Simulation summary

formula  symmetry  system  functional  mean atomic volume [A^3/atom]  lab value
Sr3Pb4Cu2S8  P-1  -  DFT-r2SCAN  25.0  -
LuZr<sub>2</sub>TaPbC<sub>3</sub>  P6<sub>3</sub>mc  -  DFT-r2SCAN  15.6  -
CrB-type calcium monosilicide  -  -  DFT-r2SCAN  23.7  volume 24.22 Å³/atom (diffraction)
Tl4P2O7  P-3  no spin  DFT-r2SCAN  16.9  -
CuAu2Zn  Fm-3m  -  DFT-r2SCAN  15.0  -
Sc<sub>2</sub>Ga<sub>4</sub>O<sub>9</sub>  C2/m  -  DFT-HSE06  11.4  -
Hf3Os2InBi  I4/mmm  -  DFT-r2SCAN  20.6  -
Cu$_2$S$_4$TiZn  No. 82  -  DFT-HSE06  19.2  -
AgCuSn<sub>5</sub>Te<sub>7</sub>  P1  -  DFT-r2SCAN  30.1  -
Cs6ICl5  P4/mmm  -  r2SCAN+rVV10  36.0  -
Ba4Tb8Rh14Ir9  P2/m  -  DFT-r2SCAN  19.1  -
YThGe<sub>2</sub>  Amm2  -  DFT-r2SCAN  24.6  -
BaIrSi<sub>3</sub>  I4mm  -  DFT-r2SCAN  19.4  -
SrLa2SnF4  R-3m  -  DFT-r2SCAN  21.3  -
Be<sub>7</sub>HgPo<sub>6</sub>Te<sub>2</sub>  C2  -  DFT-r2SCAN  26.0  -
Pd<sub>5</sub>Cu<sub>4</sub>Be<sub>9</sub>  P4/mmm  -  DFT-r2SCAN  10.5  -
Hf<sub>2</sub>GaAl  P2<sub>1</sub>/c  -  DFT-r2SCAN  18.8  -
K<sub>3</sub>Sr<sub>16</sub>Sm<sub>5</sub>SbAsS<sub>22</sub>  Cm  -  r2SCAN+rVV10  27.2  -
RhTaO<sub>4</sub>  Pna2<sub>1</sub>  -  DFT-r2SCAN  11.0  -
HfZrAuGe<sub>3</sub>Te  P4/nmm  treated as non-magnetic  r2SCAN+rVV10  19.3  -
B9C2N9  Pm  -  DFT-r2SCAN  9.3  -
NaLu<sub>2</sub>AgO<sub>4</sub>  P-3m1  -  r2SCAN+rVV10  14.2  -
Ca<sub>14</sub>SnGe<sub>17</sub>O<sub>48</sub>  P1  -  DFT-r2SCAN  12.2  -
ScZrRe<sub>3</sub>Al  P6<sub>3</sub>mc  -  DFT-PBEsol  16.8  -